DFT results

Calculations on hexagonal NaSrCO3F in P-6m2 with DFT (PBEsol) (remark: without LO-TO splitting) yield a maximum zone-center phonon frequency (no LO-TO splitting) of 1419 1/cm.
Calculations on orthorhombic silicon ditelluride (SiTe2) in Ibam with r2SCAN+D3(BJ) (remark: without LO-TO splitting) yield a maximum zone-center phonon frequency (no LO-TO splitting) of 413 1/cm.
With hybrid DFT (HSE06), we obtain for Cs2LiScCl6 in Fm-3m (at 1 GPa) a calculated band gap Eg of 5.43 eV.
Calculations on tetragonal Ca5Se4Te in I4/m with PET-OMAD-S+D3(BJ) (machine-learned potential) yield an elastic stiffness c44 of 23.07 GPa, a VRH Poisson's ratio of 0.233, a longitudinal wave velocity of the polycrystalline aggregate of 4.769 km s⁻¹, a transverse sound velocity vt of the polycrystalline aggregate of 2.813 km s⁻¹ and a Debye temperature from elastic constants of 316.4 K.
With HISS, we obtain for triclinic InSb2Te in P-1 a calculated band gap Eg of 0.00 eV.
With DFT (r2SCAN), we obtain for orthorhombic Zn2HgSTe2 in Imm2 a density of 6.223 g/cc, a mean distance to the closest neighbouring atom of 2.554 angstrom, a lattice parameter along the a axis of 4.242 angstrom, a b of 4.301 angstrom, a unit-cell parameter c of 18.10 angstrom and an average distance from the Zn site to its 4 nearest neighbors of 2.578 angstrom.
With vdW-DF2, we obtain for rhombohedral MgCaO2 in R-3m a V/N of 12.1 A^3/atom.
With SevenNet-0 (machine-learned potential), we obtain for IrAu3 in Pm-3m a frequency of the lowest Γ-point optical mode (negative values denote imaginary frequencies) of 50.74 1/cm.
Calculations on L11 PtCu in R-3m (at 3 GPa) with MACE-MPA-0 (machine-learned potential) yield a frequency of the lowest Γ-point optical mode (negative values denote imaginary frequencies) of 104.3 1/cm.
With PET-MAD-S 1.6 (machine-learned potential), we obtain for HfTaMo4 in Cmmm a Voigt–Reuss–Hill shear modulus of 95.35 GPa, a VRH Young's modulus of 242.3 GPa, a VRH Poisson's ratio of 0.270, a longitudinal wave velocity of the polycrystalline aggregate of 4.984 km s⁻¹, a transverse sound velocity vt of the polycrystalline aggregate of 2.796 km s⁻¹ and a Debye temperature from elastic constants of 361.3 K.
In the lab, NbPt2 (Immm) at ambient pressure shows a volume of 15.60 Å³/atom (diffraction). Calculations on hexagonal NbPt2 in P6/mmm (external pressure of 12 GPa) with DFT (r2SCAN) yield a V/N of 15.4 A^3/atom.
Calculations on tetragonal CsInTe2 in I-4m2 with vdW-DF3-opt1 yield a frequency of the lowest Γ-point optical mode (negative values denote imaginary frequencies) of 46.39 1/cm.
With DFT (r2SCAN), we obtain for orthorhombic MgCd2Zn2Se5 in Imm2 (with the lattice vectors of MgCd2Zn2S5) a frequency of the lowest Γ-point optical mode (negative values denote imaginary frequencies) of -25.26 1/cm, a mean high-frequency relative permittivity of 5.894 and a mean long-wavelength refractive index of 2.428.
Calculations on orthorhombic AlBN2 in Pmc21 (biaxially strained by -3.6% in the (100) plane, cell otherwise fixed) with DFT (PBEsol) yield an energy relative to the unstrained structure of 50.72 meV per atom and a mean in-plane stress (negative in compression) of -29.85 GPa.
With DFT (PBEsol), we obtain for RhNi2Al3 in P-3m1 a bulk modulus K of 184 GPa.
Calculations on tetragonal Al4AsSb3 in I-42m with DFT (PBEsol) yield an elastic stiffness c13 of 43.59 GPa, an elastic stiffness c33 of 85.86 GPa, an elastic stiffness c44 of 39.57 GPa, a VRH Poisson's ratio of 0.273, a Vickers hardness (empirical model) of 4.661 GPa and a longitudinal wave velocity of the polycrystalline aggregate of 4.899 km s⁻¹.